1. zinc-blende ZnSe, P = 0.5 GPa: mBJ m_e* 0.19 m_0 [observed: ZnSe (F-43m) at ambient pressure: electron mass = 0.17 m_e]
2. ordered MgS₀.₅Te₀.₅ (#115): rev-vdW-DF2 m_e* 0.25 m_0
3. ordered Mg₀.₅Zn₀.₅O (#123), under biaxial strain of +1.2% in the (001) plane: DFT-PBEsol m_e* 0.23 m_0
4. Al₂HgS₄ (#82): DFT-PBE m_e* 0.25 m_0
5. Na3As-type lithium phosphide, ε_biax = +2% in the (112̄0) plane, all other strains zero: DFT-PBEsol m_e* 0.30 m_0
6. InScYN₃ (#107): DFT-PBE m_e* 0.30 m_0
7. Al2AsSb (P-4m2): SCAN m_e* 0.17 m_0
8. rock-salt BaTe (Fm-3m), +2% biaxial strain in the (110) plane, other dimensions held: DFT-PBEsol (remark: doubtful) m_e* 0.36 m_0
9. AlBN₂ (#115): DFT-r2SCAN m_e* 0.42 m_0
10. ScAl2N3 (P3m1), +3% uniaxial strain along [0001], other dimensions held: DFT-PBEsol m_e* 1.25 m_0
11. ordered Ga₀.₅Al₀.₅N (#166), with the lattice vectors of InAlN₂: DFT-PBEsol m_e* 0.27 m_0
12. cubic indium phosphide (#216), P = 3 GPa: DFT-PBEsol m_e* 0.06 m_0 [observed: InP (zincblende, F-43m) at ambient pressure: electron mass = 0.077 m_e (300 K)]